Simulation summary

formula	symmetry	case	theory	remark	result	lab value
orthorhombic Mg$_{8}$AuAl$_{2}$	Immm	-	vdW-DF-cx	-	electronic density of states near the Fermi level (within about 0.4 eV) 0.346 states/eV per atom	-
hexagonal BaNi$_{3}$Zn$_{2}$	P6/mmm	-	r²SCAN+rVV10	-	electronic density of states near the Fermi level (within about 0.4 eV) 0.473 states/eV per atom	-
tetragonal V$_{5}$S$_{4}$	I4/m	$\mathrm{C_{S}}$ defect, on 1 of 12 sublattice sites	PBEsol	-	electronic density of states near the Fermi level (within about 0.4 eV) 0.617 states/eV per atom	-
tetragonal Y$_{4}$Au$_{3}$Zn	P4/mmm	neutral $\mathrm{Va_{Au}}$ defect (8-fold site), 32-atom simulation cell	r2SCAN	doubtful	electronic density of states near the Fermi level (within about 0.4 eV) 0.591 states/eV per atom	-
monoclinic ZrPt$_{2}$Se$_{5}$Te	Cm	2D form, 3 layers thick	rVV10	-	directional harmonic mean hole mass ⟨1/m$_{h}$*⟩⁻¹ 1.444 m_e	-
hexagonal MoTe$_{2}$ (molybdenum(IV) telluride)	P$\bar{6}$m2	2D form, 2 layers thick	HSE06	-	theoretical lowest direct bandgap 1.433 eV	bulk MoTe2 (P63/mmc): smallest direct gap = 1.03 eV (room-temperature photoluminescence)
SrMgPt2Zn	I-4m2	Y substituting for Sr, 1 in 5	r2SCAN	-	electronic density of states near the Fermi level (within about 0.4 eV) 0.360 states/eV per atom	-
tetragonal V$_{4}$CrMn$_{3}$	P4/mmm	-	r2SCAN	-	heat of formation -0.11 eV per atom	-
orthorhombic Nb$_{3}$MoRu$_{2}$ (100) surface	Cmmm	film 8.9 angstroms in thickness	PET-OMat-S (machine-learned potential)	-	surface formation energy 2.30 J/m^2	-
Y2Zr2O7	C2/m	-	r2SCAN	-	theoretical lowest direct bandgap 5.004 eV	-
tetragonal NbMo$_{8}$	I4/mmm	-	r²SCAN+D3(BJ)	-	volume per atom 15.7 Å^3/atom	-
tetragonal YScRhPt (110) surface	P4mm	film 9.4 angstroms in thickness	PBEsol	doubtful	electronic density of states near the Fermi level (within about 0.2 eV) 0.568 states/eV per atom	-
monoclinic K$_{2}$Li$_{2}$ThS$_{4}$	C2/m	$\mathrm{Ba_{K}}$ defect, on 1 of 8 sublattice sites	r2SCAN	doubtful: the moment doesn't fit the electron count, so bands are partly filled on this k-mesh	net spin magnetization integrated over the cell 0.556 Bohr magnetons; maximum local spin moment 0.098 Bohr magnetons	-
orthorhombic Co$_{3}$Ni (001) surface	Pmmn	film 12.8 angstroms in thickness	PBEsol	-	E$_{vac}$ − E$_{F}$ 4.92 eV	-
PbSe2	I4/mcm	S substituting for Se, 1 in 16	r2SCAN	-	a-axis lattice constant 6.456 Å; c 7.793 Å; mean separation between the doped site and its nearest neighbour (NN) 2.244 Å; lattice volume change on a per-atom basis -0.790 %	-
cubic MgZrZn$_{2}$ (110) surface	Fm$\bar{3}$m	film 11.5 angstroms in thickness	PBEsol	-	E$_{vac}$ − E$_{F}$ 4.36 eV	-